Simulation summary

| Compound | Space group | Functional | Cell volume per atom [Å³/atom] | measured |
|---|---|---|---|---|
| ZrSe2 (zirconium diselenide) | P-6m2, No. 187 | r2SCAN+rVV10 | 25.9 | - |
| Pd12Sn3Si | P4/mmm | r2SCAN meta-GGA | 15.6 | - |
| yttrium zinc telluride (Y3ZnTe) | C2/m, No. 12 | r2SCAN+rVV10 | 27.0 | - |
| Hf4Zr3 | P63/m | r2SCAN meta-GGA | 22.9 | - |
| silver bromide (Ag3Br5) | P-1, No. 2 | r2SCAN+rVV10 | 26.7 | - |
| KHgF6 | P-1 | r2SCAN meta-GGA | 16.5 | - |
| Rb6H2ICl3 | C2/m, No. 12 | r2SCAN+rVV10 | 35.5 | - |
| CaLa3Bi4 | Pm-3m | r2SCAN+rVV10 | 35.9 | - |
| CoOs(NH3)6(SCN)6 | P-1, No. 2 | r2SCAN+rVV10 | 11.4 | - |
| PbCrPa2O8 | Cmmm | r2SCAN meta-GGA | 14.2 | - |
| PtP2O7 (platinum pyrophosphate) | P-1, No. 2 | r2SCAN meta-GGA | 12.3 | PtP2O7 (P21/c): volume = 12.11 Å³/atom (diffraction) |
| strontium magnesium osmium oxide (SrMgOsO6) | P312, No. 149 | r2SCAN meta-GGA | 13.7 | - |